| compound | symmetry | method | result | observed |
|---|---|---|---|---|
| cubic Fe9Co7 | Pm-3m | r²SCAN | occupation n_3d per Fe atom 6.7; Fe 3d-band center vs. E_F (occupied states) -3.23 eV; occupation n_3d per Co atom 7.8; Co 3d-band center vs. E_F (occupied states) -2.86 eV | - |
| monoclinic Sr2Au2Al | C2/m | r²SCAN | R(450 nm) 54 %; R(550 nm) 56 %; R(633 nm) 64 %; R(650 nm) 64 % | - |
| cubic RhPdCuSn | F-43m | r²SCAN | rhodium 4d density of states at the Fermi energy per eV per rhodium atom 0.97; palladium 4d density of states at the Fermi energy per eV per palladium atom 0.38; copper 3d density of states at the Fermi energy per eV per copper atom 0.11; tin 5s density of states at the Fermi energy per eV per tin atom 0.044; tin 5p density of states at the Fermi energy per eV per tin atom 0.51 | - |
| tetragonal Ba2Pt3CuGa4 | P-4m2 | r²SCAN | barium 5d density of states at the Fermi energy per eV per barium atom 0.51; platinum 5d density of states at the Fermi energy per eV per platinum atom 0.28; copper 3d density of states at the Fermi energy per eV per copper atom 0.11; gallium 4s density of states at the Fermi energy per eV per gallium atom 0.069; gallium 4p density of states at the Fermi energy per eV per gallium atom 0.60 | - |
| Ta4C3 | R3m | r²SCAN | compression modulus 299 GPa | - |
| trigonal AgZn4Al7 | P-3m1 | r²SCAN | wavelength of the reflectance dip 610 nm; R at the reflectance dip 82 % | - |
| monoclinic NaHg2AcF8 | P2/m | r2SCAN + SOC | r2SCAN band gap with spin-orbit coupling 2.72 eV | - |
| tetragonal Cs3Ag2Cl2F5 | I4/mmm | r²SCAN | largest spin magnetic moment in an atom-centered sphere 0.39 μB | - |
| tetragonal ZnIn2SnP4 | I-42m | r2SCAN shifted to the HSE06 gap | calculated excess of the optical onset over the energy gap 0.05 eV; photon energy at which the direct absorption coefficient reaches 10 μm⁻¹ 2.52 eV; linear absorption coefficient (direct transitions, 589 nm) 5.0 per μm; η_max of an ideal 0.5 μm thick solar cell (direct transitions only) 29.9 % | - |
| CeCu2In | Fm-3m | r²SCAN | cerium site moment 0.79 μB | ordered moment = 0.4 μB (single crystal, for Ce, neutron scattering) |
| TlCd(NO2)3 | R3 | r²SCAN | m* of holes parallel to the (001) plane 1.8 m_e; m_h* along c 1.9 m_e | - |
| monoclinic Y4GaPS2 | P2/m | r²SCAN | elastic constant C11 139 GPa; elastic constant C12 43.7 GPa; elastic constant C13 50.8 GPa; elastic constant C22 146 GPa; elastic constant C23 56.0 GPa; elastic constant C33 134 GPa | - |